First-principles data

crystal	functional	volume per atom [Å³/atom]	observed
orthorhombic dinickel silicide	optB86b-vdW	10.9	volume = 10.87 Å³/atom (diffraction)